First-principles data

Calculations on Ba2ZrRuO6 (Fm-3m) (-3% (001) biaxial strain, out-of-plane dimension fixed) with PBEsol yield a density of states within about 0.2 eV of the Fermi energy of 0.257 states/eV per atom, a spin polarization near E_F of -84.82 % and a maximum spin magnetic moment on a single atom of 1.034 μ_B.
With vdW-DF-cx, we obtain for Sr3CrN3 (P63/m) (at 2.5 GPa) a cell volume per atom of 18 Å3/atom.
With PBE, we obtain for SnCSi6 (R3m) (remark: without LO-TO splitting) a highest Γ-point phonon frequency of 544 cm⁻¹.
With PET-MAD-S 1.6+D3(BJ) (machine-learned potential), we obtain for ordered BaHf0.5Zr0.5O3 (P4/mmm) (+2.25% axial strain in the [001] direction) a ΔE vs. the undeformed cell of 6.420 meV atom⁻¹ and a uniaxial stress (tension positive) of 6.017 GPa.
Calculations on WMo2ReS8 (P3m1) (+2.25% biaxial strain in the (0001) plane) with PBE yield a net magnetization of 0.0 μB/atom.
Calculations on Ti2Mo2Co5Ni (P4/mmm) with PBE yield a density of states within about 0.2 eV of the Fermi energy of 0.997 states/eV per atom, a spin polarization near E_F of 8.78 % and a maximum spin magnetic moment on a single atom of 1.345 μ_B.
With PBEsol, we obtain for CaSnPbCl6 (P312) (biaxial ε_∥ = -1.2%, (0001) plane) a directional harmonic mean hole mass ⟨1/m_h*⟩⁻¹ of 0.865 m₀, a ΔE vs. the undeformed cell of 0.889 meV atom⁻¹ and a mean biaxial stress (tension positive) of -0.348 GPa.
With PBE, we obtain for HfTi2Si3C6 (P31m) (remark: doubtful) a conduction-band effective mass of 0.34 m₀.
Calculations on ordered Mg0.5Hg0.5WO4 (P2) with PBEsol yield an a-axis length of 4.907 Å, a b-axis lattice constant of 5.833 Å, a c lattice constant of 5.053 Å, a ρ of 8.277 g/cc, an average nearest-neighbor distance of 1.902 Å and an angle β between the conventional lattice vectors a and c of 91.36 deg.
Calculations on ordered MgSn0.5Ge0.5N2 (Pc) (-2% axial strain in the [001] direction) with PBE yield a conduction-band effective mass of 0.21 m₀.
With GFN1-xTB (tight binding), we obtain for NiSi2 (nickel disilicide) (Fm-3m) (applied [001]–[110] shear of +1.8%) (remark: without LO-TO splitting) a highest Γ-point phonon frequency of 195 cm⁻¹.
With HSE06@PBE, we obtain for ordered Cd0.25Zn0.75Se (P3m1) a theoretical direct gap E_g,dir of 1.657 eV. When Cd0.25Zn0.75Se (alloy, F-43m) is measured, the band gap is 2.46 eV (film, 15 K, photoluminescence).